crystal	symmetry	case	measured	method	formation energy [eV/atom]
V10Ge5C6	No. 187	-	-	r²SCAN	-0.5
sodium indium gallium telluride Na2InGaTe4	No. 121	-	-	r2SCAN+rVV10	-0.7
intermetallic CsLiZn12Al2	No. 38	-	-	r2SCAN+rVV10	0.0
V24Si24SbAs22Te	No. 99	-	-	r²SCAN	-0.4
gallium zirconium selenide Ga2ZrSe4	No. 156	-	-	HSE	-1.1
CuSbF6	Ia-3	-	-	r²SCAN	-2.1
potassium molybdenum telluride K2MoTe2	No. 64	-	-	r²SCAN	-0.8
sodium bismuth niobium oxide Na8Bi3Nb5O24	No. 146	-	-	r²SCAN	-2.2
lithium cadmium aluminum telluride LiCdAlTe3	No. 8	-	-	HSE	-0.8
intermetallic TiAuHg2	No. 129	-	-	r²SCAN	-0.1
intermetallic ScAg3Hg2	No. 12	-	-	r²SCAN	-0.1
KBa5(BO3)3Te	I4/mcm	-	-	HSE	-2.7
Ni3VW2O12	P2/c	-	-	r²SCAN	-1.9
sodium silver gallium oxide NaAgGa2O4	No. 4	-	-	HSE	-1.6
intermetallic ScPt3	No. 166	-	ScPt3 (Pm-3m): formation enthalpy = -380 kJ/mol	r²SCAN	-1.1
wolframite-type InTaO4	-	-	-	r2SCANh	-2.6
ordered Mg0.8Zn0.2O	No. 12	-	-	r²SCAN	-2.7
magnesium hafnium tantalum oxide Mg3HfTa6O20	No. 35	-	-	HSE	-3.0
Ti3Ge2N2	No. 164	-	-	r²SCAN	-1.2
KBa3GeSe3	No. 217	no spin	-	r²SCAN	-1.8
Hf2Zr5N8	R-3m	-	-	r²SCAN	-1.8
Sc3C2	C2/m	-	-	r²SCAN	-0.6
holmium nickel silicide Ho6Ni13Si3	No. 166	-	-	r²SCAN	-0.6
SrHfPd2	P4/mmm	-	-	r²SCAN	-0.6